cristobalite-type boron orthophosphate by SevenNet-0+D3(BJ) (machine-learned potential) => volume 10.6 Å³ per atom; vs expt.: volume = 10.38 Å³/atom (diffraction)
cubic gallium(III) antimonide by GGA-PBEsol => bulk modulus 51 GPa; vs expt.: bulk modulus = 57 GPa
Hf3Si3N8 (Pm, #6) by GGA-PBE => electron effective mass 0.53 electron masses
LaSi6 (Cmcm, #63) by GGA-PBE => formation energy -0.14 eV per atom
germanium disulphide, nanosheet by HSE => computed band gap 2.53 eV
NiCoHfSi2 (I-4m2, #119) by r²SCAN => density of states within about 0.2 eV of the Fermi level 0.400 states/eV per atom, spin polarisation near the Fermi level 3.98 %, largest spin moment on one atom 0.832 μB
PbBaOS (R3m, #160), uniaxial strain ε = -1% along [0001] by GGA-PBE (remark: doubtful) => hole mass (harmonic mean over directions) 0.776 m_e
SnHgZn4S6 (P-3m1, #164) by GGA-PBE => density of states within about 0.4 eV of the Fermi level 0.139 states/eV per atom
NbZr2O6 (Immm) by GGA-PBE => longest distance from O to its first shell of neighbours 2.602 Å
Cd2CaPSb (P3m1, #156) by GGA-PBEsol => lattice constant a 4.443 Å, lattice constant c 7.233 Å, density 5.608 g/cm³, mean distance to the nearest neighbour 2.782 Å
titanium monosilicide (Cmmm, #65) by optB86b-vdW => lowest optical phonon at the zone centre (negative if imaginary) 132.2 cm⁻¹
NbFeO3 (Cmcm, #63) by PBE+U => largest spin moment on one atom 3.700 μB